Computed values

## trigonal Fe₂Ga in P3̄m1
HSE06 hybrid DFT results
computed electronic band gap: 0.00 eV

## monoclinic Ge₄SeTe₃ in Cm, -3.6% biaxial strain in the (001) plane
PET-OMAD-S (machine-learned potential) results
mean atomic volume: 24.7 A^3/atom

## cubic Mg₄Hf₄Cu₃AgZn₄ in P4̄3m
optB88-vdW results
remark: doubtful: it includes the strain energy of another functional's geometry
formation energy per atom: -0.16 eV per atom

## hexagonal Nb₃GaC₂ in P6₃/mmc
PET-OMAD-S (machine-learned potential) results
bulk modulus B: 188 GPa

## monoclinic Li₄SiGeS₆ in Cm, +3% biaxial strain in the (001) plane, other dimensions held
DFT (PBEsol) results
computed electronic band gap: 1.27 eV

## trigonal Ga₃AlSe₃S in P3m1, +0.75% biaxial strain in the (0001) plane
r2SCAN+D3(BJ) results
mean atomic volume: 24.0 A^3/atom

## tetragonal MnFeSe₂ in P4̄m2
rev-vdW-DF2 results
density of states within about 0.2 eV of the Fermi energy: 0.873 states/eV per atom
average electron speed at the Fermi level: 2.357 10⁵ m/s
spin polarization ratio near the Fermi energy: 6.94 %
maximum local spin moment: 1.649 Bohr magnetons

## Ba3NbFe2S9 in P-3m1
OFR2 results
net magnetic moment μ: 0.52 Bohr magnetons per atom

## trigonal Pt₃TiTeSe₇ in P3m1, at 1 GPa
MN15-L results
density of states within about 0.4 eV of the Fermi energy: 0.314 states/eV per atom

## tetragonal IrNi₄ in I4/mmm
DFT-LDA results
lowest Γ-point phonon frequency excluding acoustic modes (imaginary reported as negative): 112.2 cm-1

## tetragonal LiO₂Br in P4₂/ncm, on the lattice of LiO2Cl
rev-vdW-DF2 results
average distance from each atom to its closest neighbor: 1.827 Å
average Br-site bond length (2 nearest neighbors): 1.782 Å

## monoclinic Bi₂Sb₂SeTe₅ in Cm
r2SCAN+D3(BJ) results
distance from tellurium to the closest atom in its first coordination shell: 2.993 Å
first-shell Te bond distance (max.): 3.231 Å

## ZnNi2Br6 in P-31m
SCAN results
remark: doubtful: it includes the strain energy of another functional's geometry
formation energy per atom: -0.94 eV per atom

## Zn3Al2S5Se in R3, +3% biaxial strain in the (0001) plane
r2SCAN meta-GGA results
median ħω of optical transitions: 6.798 eV
strain energy: 11.23 meV atom⁻¹
average in-plane normal stress (+ tensile, − compressive): 2.821 GPa

## rhombohedral Pd₂Se₃ in R3̄m, at 2 GPa
r2SCAN+rVV10 results
computed electronic band gap: 0.00 eV

## tetragonal Hf₂Pd₂GaBi in P4̄m2
QSGW results
computed electronic band gap: 0.43 eV

## orthorhombic CsGeI₂Br in Pmmm
PET-MAD-S 1.6 (machine-learned potential) results
arithmetic mean of the Voigt and Reuss shear moduli: 9.63 GPa
polycrystalline Young's modulus (Hill): 24.63 GPa
Poisson's ratio (Hill): 0.279
isotropic aggregate V_P: 2.625 km s⁻¹
polycrystalline shear wave velocity: 1.454 km s⁻¹
Debye temperature from elastic wave velocities: 141.8 K

## triclinic Mg₃ZnPb₂S₄Se₂ in P1, -0.75% biaxial strain in the (001) plane
PET-OMat-S (machine-learned potential) results
mean atomic volume: 26.9 A^3/atom

## tetragonal Al₈P₂As₄BiSb in I4̄2m
GFN1-xTB (tight binding) results
mean atomic volume: 23.6 A^3/atom

## orthorhombic MnB in Cmcm, -1.6% biaxial strain in the (010) plane
PBEsol+SOC results
density of states within about 0.2 eV of the Fermi energy: 0.664 states/eV per atom
maximum local spin moment: 1.637 Bohr magnetons
maximum on-site orbital magnetic moment (absolute value): 0.011 Bohr magnetons

## trigonal Al₃B₃N₃SbP₂ in P31m, +0.75% biaxial strain in the (0001) plane
HSE06 hybrid DFT results
computed electronic band gap: 1.29 eV

## rhombohedral Sc₃Al₂Ga₂N₇ in R3m
HSE06 hybrid DFT results
computed electronic band gap: 2.33 eV

## ZnO
Tersoff (force field) results
mean atomic volume: 11.8 A^3/atom
measured: volume 11.90 Å³/atom (298 K, diffraction)

## orthorhombic NaBF₄
WC results
computed electronic band gap: 8.14 eV

## monoclinic HfSi₃S₈ in C2/m
r2SCAN meta-GGA results
density: 3.938 g/cm3
average distance from each atom to its closest neighbor: 2.286 Å
cell length a: 11.65 Å
unit cell dimension b: 6.893 Å
c: 5.453 Å
conventional unit cell angle β: 90.22 deg

## tetragonal BeCdSiO₄ in I4̄
DFT (PBEsol) results
lowest Γ-point phonon frequency excluding acoustic modes (imaginary reported as negative): 113.9 cm-1
one-third of the trace of the high-frequency dielectric tensor: 3.313
zero-frequency electronic refractive index (directional average): 1.820
birefringence Δn (n_e − n_o): -0.038

## CdHgSi2P4 in I-4
SOGGA11 results
m_h* (harmonic average over directions): 0.243 m_e

## tetragonal NaLaTi₂O₆ in P4/mmm
r2SCAN meta-GGA results
remark: doubtful
average electron effective mass: 0.66 m_e

## MgGeAs2 in I-42d, at 2 GPa
HSE06 hybrid DFT results
volume strain ε_V: -3.050 %

## Ag2HgGeSOTe2 in P1, +1% biaxial strain in the (001) plane
DFT (PBEsol) results
mean atomic volume: 23.2 A^3/atom

## monoclinic GaNF in C2/m
sX-LDA results
average electron effective mass: 0.69 m_e

## tetragonal AuBGeS₄ in I4̄
DFT (PBEsol) results
density: 5.076 g/cm3
average distance from each atom to its closest neighbor: 2.047 Å
cell length a: 5.417 Å
c: 9.113 Å
average Au-site bond length (4 nearest neighbors): 2.437 Å